| Crystal | Symmetry | Case | Method | Remark | Result | experiment |
|---|---|---|---|---|---|---|
| CdClHgP | R3m, no. 160 | - | PET-MAD-S 1.6+D3(BJ) (machine-learned potential) | - | atomic volume 27.3 Å³ per atom | - |
| (001)-oriented ordered Hf0.5Ti0.5O2 surface | P2/c, no. 13 | 5.1 Å thin film | WC | - | theoretical smallest direct gap 2.870 eV | - |
| Mg2O3Zn | Immm, no. 71 | neutral vacancy on the Zn sublattice, 30-atom cell, chemical potentials of the pure elements | MACE-MPA-0+D3(BJ) (machine-learned potential) | - | E_f 3.65 eV | - |
| N3Ti2V | I4/mmm, no. 139 | - | vdW-DF | - | average DOS within approximately ±0.2 eV of the Fermi level 0.599 states/eV per atom | - |
| HfPt2Se5Te | Cm, no. 8 | - | PBEsol | - | lowest optical-branch frequency at the BZ center (negative for an imaginary mode) 53.21 cm^-1 | - |
| Cd6Se3Te2S | Cm | - | Stillinger-Weber (force field) | - | atomic volume 29.1 Å³ per atom | - |
| boron nitride | - | Ge substituting for B in a sheet, site fraction 1/16 | PBEsol | - | total spin moment ms of the cell 1 Bohr magnetons; largest single-site spin moment (m_max) 0.298 Bohr magnetons | - |
| (001)-oriented lithium iodide surface | Fm-3m, no. 225 | 14.8 Å thin film | RPBE | doubtful: it includes the strain energy of another functional's geometry | surface formation energy 0.03 J/m² | - |
| willemite-II trisilicon tetranitride | - | C substituting for N, site fraction 1/16 | HSE06@PBE | - | theoretical largest gap near EF 2.413 eV; theoretical occupied-unoccupied gap 2.288 eV; total spin moment ms of the cell 1 Bohr magnetons; largest single-site spin moment (m_max) 0.223 Bohr magnetons | undoped Si3N4 (amorphous): band gap = 5.0 eV (approximate value) |
| GeSe6Sn2 | P-31m, no. 162 | freestanding sheet, 1 layer thick | PBE+D3(BJ) | - | theoretical energy gap 0.48 eV | - |
| B4C2La | P4/mmm, no. 123 | neutral antisite B on the C sublattice, 28-atom simulation cell | LDA | - | maximum atomic displacement in the host lattice 0.096 angstrom | - |
| M'-yttrium orthotantalate | P2/c, no. 13 | - | r²SCAN | - | theoretical largest gap near EF 4.543 eV; theoretical occupied-unoccupied gap 4.543 eV | optical gap = 5.1 eV (at an unstated temperature, from absorption and luminescence, on a powder) |
| BaGaLiP2 | I-4m2, no. 119 | - | HSE06@PBE | - | theoretical energy gap 1.06 eV | - |
| Mg2S4SeZn3 | Cm, no. 8 | neutral antisite Se on the S sublattice (site 2 of 4), 30-atom cell, chemical potentials of the pure elements | SevenNet-l3i5 (machine-learned potential) | - | E_f 0.21 eV | - |
| Zr3TaC4 | Pm-3m | Hf substituting for Zr, 1 in 12 | LDA | - | average DOS within approximately ±0.4 eV of the Fermi level 0.240 states/eV per atom | - |
| CdHgS2 | Pmn21 | - | r²SCAN | - | a 4.189 angstrom; b 7.230 angstrom; lattice constant c 6.820 angstrom; theoretical density 6.063 g/cm^3; average nearest-neighbor distance 2.553 angstrom; shortest interatomic distance d_min 2.549 angstrom | - |
| Zn3SSe2 | P3m1 | - | PBE | - | a 3.983 angstrom; lattice constant c 9.758 angstrom | - |
| ordered Hf0.6Zr0.4N | C2/m, no. 12 | - | r2SCAN+SOC | - | average DOS within approximately ±0.4 eV of the Fermi level 0.304 states/eV per atom | - |
| PbFCl-type BrFSr | - | - | r²SCAN | - | atomic volume 22.0 Å³ per atom | - |
| body-centered tetragonal carbon | - | neutral interstitial C, 32-atom cell, chemical potentials of the pure elements | SCC-DFTB (tight binding) | - | E_f 11.09 eV | - |
| Cl4MnNi | - | In substituting for Mn in a sheet, 25% In-doped | HSE06 | - | theoretical occupied-unoccupied gap 0.470 eV; total spin moment ms of the cell 22 Bohr magnetons; largest single-site spin moment (m_max) 4.550 Bohr magnetons | - |
| Cd8SSe4Te3 | P3m1, no. 156 | Au substituting for Cd (site 7 of 8), 4.17% Au-doped | PBE | - | a 4.452 angstrom; lattice constant c 29.34 angstrom; mean distance between the dopant and its 4 nearest neighbours 2.667 angstrom; volumetric strain based on volume per atom -0.611 % | - |
| ordered Hf0.5Ti0.5Se2 | P-3m1, no. 164 | Bi substituting for Se (next to 3 Ti), site fraction 1/16 | LDA | doubtful: it includes the strain energy of another functional's geometry | substitution energy 1.91 eV | - |
| (010)-oriented Ge3SSeTe surface | Cm, no. 8 | 10.0 Å thin film | PW91 | - | electron affinity χ 4.32 eV | - |